Computed values

## Nb2Ti6Si7Ge (Pmmm), at 2 GPa
r2SCAN meta-GGA results
volume per atom: 14.8 Å3/atom

## alpha-Zr
r2SCAN meta-GGA results
DOS near E_F (about ±0.2 eV): 0.828 states/eV per atom
average Fermi velocity: 3.820 10⁵ m/s

## Cd3Se8Sn5 (Fmm2)
MACE-MPA-0 (machine-learned potential) results
remark: doubtful: it includes the strain energy of another functional's geometry
ΔH_f: -0.27 eV/atom

## GeSi7 (P3m1)
GFN1-xTB (tight binding) results
calculated band gap: 0.40 eV

## Pb3SnTe4 (Cmmm)
DFT (PBEsol) results
cell parameter a: 9.064 Å
lattice constant b: 12.81 Å
length of lattice vector c: 4.527 Å
mass density: 7.900 g/cm^3
mean NN distance: 3.185 Å

## CaO6Zn5 (P31m)
PBE+D4 results
remark: doubtful: it includes the strain energy of another functional's geometry
ΔH_f: -1.72 eV/atom

## Li4MnO4 (Cmcm)
PBE+U results
largest on-site spin moment: 2.980 μ_B

## SnSSe (P3m1), +2.4% uniaxial strain along [1-100]
PBE0@PBE results
calculated band gap: 1.82 eV
measured: SnSSe (alloy, P-3m1): band gap = 1.59 eV (nanostructure, diffuse reflectance)

## AgP2 (P21/c)
DFT (PBEsol) results
volume per atom: 18.3 Å3/atom
measured: volume = 18.76 Å³/atom (diffraction)

## Ge3Ta5 (I4/mcm)
PW91 results
DOS near E_F (about ±0.4 eV): 0.501 states/eV per atom

## BiScSe2Te, two-dimensional crystal
DFT (PBE) results
mean NN distance: 2.793 Å
vertical distance between the top and bottom atoms: 7.018 Å
cell parameter a: 4.129 Å
lattice constant b: 7.236 Å
mean bond length between the Sc site and its 6 nearest neighbours: 2.887 Å

## Al2GaN4Y (P-42m)
SevenNet-0+D3(BJ) (machine-learned potential) results
volume per atom: 12.6 Å3/atom

## ordered PtGe0.5Si0.5 (Pmn21), +2% (010) biaxial strain
DFT (PBEsol) results
first-shell Pt bond distance (max.): 2.988 Å
lattice strain Δd/d_0 of the (010) planes: -2.237 %

## Si8Ti3W3Zr2 (Pmm2)
DFT (PBE) results
cell parameter a: 3.136 Å
lattice constant b: 8.072 Å
length of lattice vector c: 9.992 Å
mass density: 7.236 g/cm^3
mean NN distance: 2.625 Å
minimum first-shell coordination distance d_min of Si: 2.597 Å

## Cu3Ni3Sn2 (Amm2)
DFT (PBEsol) results
cell parameter a: 4.246 Å
lattice constant b: 5.354 Å
length of lattice vector c: 9.192 Å
mass density: 9.603 g/cm^3
mean NN distance: 2.542 Å

## CdS (P63mc)
DFT (PBE) results
volume per atom: 26.1 Å3/atom
measured: CdS (F-43m): volume = 24.81 Å³/atom (diffraction)

## ordered ZnSe0.5S0.5 (P3m1), ε_[11-20] = -2%, uniaxial
DFT (PBEsol) results
cell parameter a: 3.883 Å
length of lattice vector c: 12.79 Å
mass density: 4.877 g/cm^3
mean NN distance: 2.353 Å
minimum first-shell coordination distance d_min of Zn: 2.316 Å
first-shell Zn bond distance (max.): 2.442 Å

## GdO3Sc (P3m1)
WC results
largest on-site spin moment: 6.872 μ_B

## VWN2 (P-6m2)
DFT-LDA results
DOS near E_F (about ±0.2 eV): 0.469 states/eV per atom
average Fermi velocity: 4.465 10⁵ m/s

## CuPb2S6W (I4/m)
DFT (PBEsol) results
volume per atom: 20.1 Å3/atom

## CoGe2 (Cmce), ε_[010] = -1%, uniaxial
PET-MAD-S 1.6 (machine-learned potential) results
volume per atom: 14.0 Å3/atom

## HfSe2Te2Ti, two-dimensional crystal, in-plane ε_xx = ε_yy = -1%
r2SCAN meta-GGA results
calculated band gap: 0.00 eV

## C3Hf4N (Pm-3m)
DFT (PBE) results
remark: doubtful: it includes the strain energy of another functional's geometry
ΔH_f: -1.20 eV/atom

## B2Al5P2As5 (R3m)
PBE+D3 results
calculated minimum direct energy gap: 0.463 eV